Simulation summary

cubic Ta6AgAl (space group #200) by GGA-PBEsol → DOS within ~0.2 eV of EF 1.359 states/eV per atom
Ba2SrSeO6 (space group R-3) by PBE0@PBE → theoretical Eg (direct) 5.321 eV
hexagonal diamond Si (space group #194) by r²SCAN → theoretical band gap 0.6 eV; vs experiment: band gap = 1.2 eV (4-layer polytype, optical transmission)
trigonal Ge2Si (space group #156), uniaxial strain ∥ [11-20]: -2% by PET-OMAD-S (machine-learned potential) → cell volume per atom 21 Å³ per atom
trigonal V2SSe3 (space group #156), (0001) in-plane biaxial strain of +1% by DFT-LDA → net magnetic moment μ 0.2 μ_B/atom
trigonal Ge3C (space group #156) by GGA-PBEsol → min. optical phonon freq. at Γ (imag. as negative) 61.93 cm⁻¹
monoclinic WMo3O12 (space group #6), uniaxial strain ∥ [100]: +1.5% by rVV10 → cell volume per atom 13 Å³ per atom
Ba4AlGa3Si4H4 (space group P3m1), on the lattice of Sr4AlGa3Si4H4 by GGA-PBEsol (remark: without LO-TO splitting) → highest-frequency Γ mode without LO–TO splitting 1248 cm⁻¹
orthorhombic BaCaNb2O6 (space group #38) by GGA-PBEsol → cell volume per atom 13 Å³ per atom
GeSSe, sheet by GGA-PBEsol (remark: doubtful: the smearing may have much effect on the result) → mean in-plane stiffness (2D Young's modulus) 32.83 N/m
hexagonal VN (space group #194) by PET-OMAD-S (machine-learned potential) → cell volume per atom 8 Å³ per atom; vs experiment: VN (Fm-3m): volume = 8.77 Å³/atom (diffraction)
trigonal Ga2AlAs3 (space group #156), (0001) in-plane biaxial strain of +2.4% by GGA-PBEsol (remark: doubtful) → orientationally averaged effective hole mass (harmonic average) 0.479 mₑ
Ta2S5 (space group Cmmm) by r²SCAN → E_f -0.8 eV per atom
monoclinic Si11C (space group #6), (001) in-plane biaxial strain of +0.5% by MACE-MPA-0 (machine-learned potential) → cell volume per atom 19 Å³ per atom
hexagonal Re2S3Se (space group #187) by vdW-DF-cx → DOS within ~0.4 eV of EF 0.784 states/eV per atom
tetragonal Be12Mn (space group #139) by GGA-PBE → DOS within ~0.4 eV of EF 0.177 states/eV per atom, DOS spin polarization near EF -16.66 %, largest local spin magnetic moment μ_spin 1.769 μB
rhombohedral Li2TiWO6 (space group #146) by PET-OMat-S (machine-learned potential) → G_Hill 34.75 GPa, Young's modulus E in the Hill approximation 91.78 GPa, c11 220.3 GPa, c12 97.06 GPa, c13 19.94 GPa, c33 119.1 GPa
MoSnSi (space group P3212), -1% biaxial strain in the (0001) plane by HSE06@PBE → theoretical band gap 0.6 eV
MgTaO3 (space group Pm-3m) by GGA-PBE → min. optical phonon freq. at Γ (imag. as negative) -175.9 cm⁻¹
trigonal GaAl3B2N6 (space group #156), under 4 GPa by GGA-PBEsol → dilatation ΔV/V -1.757 %
pyrochlore Lu2Ti2O7, under 2 GPa by GGA-PBE → theoretical Eg (direct) 2.690 eV
orthorhombic HgPNI2 (space group #38), under 2 GPa by DFT-LDA → theoretical Eg (direct) 0.898 eV
calcite-type VBO3 (space group #167) by GGA-PBE → DOS within ~0.2 eV of EF 0.393 states/eV per atom, DOS spin polarization near EF 100 %, largest local spin magnetic moment μ_spin 1.907 μB
rhombohedral BaGa2ZrO6 (space group #155) by GGA-PBEsol → ρ 6.650 g/cm³, mean nearest-neighbour (NN) spacing 2.030 Å, lattice parameter a 5.480 Å, c lattice constant 13.37 Å, mean Ba-site bond distance (CN = 3) 2.495 Å
C11b TaNi2 by PBE+SOC → DOS within ~0.2 eV of EF 0.479 states/eV per atom, average Fermi velocity 3.842 10⁵ m/s
β-CsCl, under 1 GPa by r²SCAN (remark: without LO-TO splitting) → highest-frequency Γ mode without LO–TO splitting 117 cm⁻¹; vs experiment: CsCl (Pm-3m): highest zone-centre phonon = 101 cm⁻¹ (film, far-infrared transmission)
WZrS2Te2 (space group Pm), +2.4% uniaxial strain along [010], other dimensions held by optB88-vdW → DOS within ~0.4 eV of EF 0.331 states/eV per atom
orthorhombic VNbO4 (space group #65), (001) in-plane biaxial strain of +3.6% by r²SCAN → net magnetic moment μ 0.3 μ_B/atom
orthorhombic HfZr3O8 (space group #21), (100) in-plane biaxial strain of +3% by DFT-LDA → cell volume per atom 14 Å³ per atom
cubic Sb2Cr2O7 (space group #227) by PBE+U → cell volume per atom 12 Å³ per atom
HfPtSe2Te2, free-standing 2D crystal by rSCAN (remark: doubtful) → electron affinity (EA) 4.8 eV
cubic CsPbBr3 (space group Pm-3m) by MACE-MPA-0 (machine-learned potential) (remark: without LO-TO splitting) → highest-frequency Γ mode without LO–TO splitting 80 cm⁻¹